{"formula": "Al3Pt2Co3", "sg": "R-3m", "xc": "EAM (force field)", "lowest optical phonon at the zone centre (negative if imaginary) [cm⁻¹]": 56.45}
{"formula": "IrMnCaGe2", "sg": "I-4m2", "xc": "DFT (LDA)", "energy of formation [eV per atom]": -0.5}
{"formula": "PtFe8", "sg": "I4/mmm", "case": "spins ferromagnetic", "xc": "DFT-r2SCAN", "energy of formation [eV per atom]": -0.1}
{"formula": "SnIr2Mn", "sg": "Fm-3m", "xc": "DFT-r2SCAN", "net moment [μB per atom]": 1.3}
{"formula": "tetragonal triuranium silicide", "xc": "PET-MAD-S 1.6 (machine-learned potential)", "volume [Å³ per atom]": 19, "experimental value": "volume 19.77 Å³/atom (diffraction)"}
{"formula": "Cs2TeCl4I2", "sg": "I4/m", "xc": "DFT-HSE06", "energy of formation [eV per atom]": -1.2}
{"formula": "C3H3BrN2O3", "sg": "P21/m", "xc": "HISS", "computed band gap [eV]": 4.7}
{"formula": "Al8GaInAs4P6", "sg": "Pm", "xc": "TPSS", "hole mass (harmonic mean over directions) [m_e]": 0.301, "median energy of the optical transitions [eV]": 4.691}
{"formula": "Ni5CoSi6", "sg": "Pmm2", "xc": "DFT-PBEsol", "volume [Å³ per atom]": 11}
{"formula": "InGaBi2", "sg": "Amm2", "xc": "MACE-MPA-0 (machine-learned potential)", "energy of formation [eV per atom]": 0.0}
{"formula": "beta-indium monoselenide", "case": "+1% biaxial strain in the (0001) plane", "xc": "r2SCAN+D3(BJ)", "lowest optical phonon at the zone centre (negative if imaginary) [cm⁻¹]": 17.22}
{"formula": "Ti3MoB4", "sg": "R-3m", "case": "on the lattice of Ti3CrB4", "xc": "DFT-PBEsol", "density of states within about 0.2 eV of the Fermi level [states/eV per atom]": 0.363}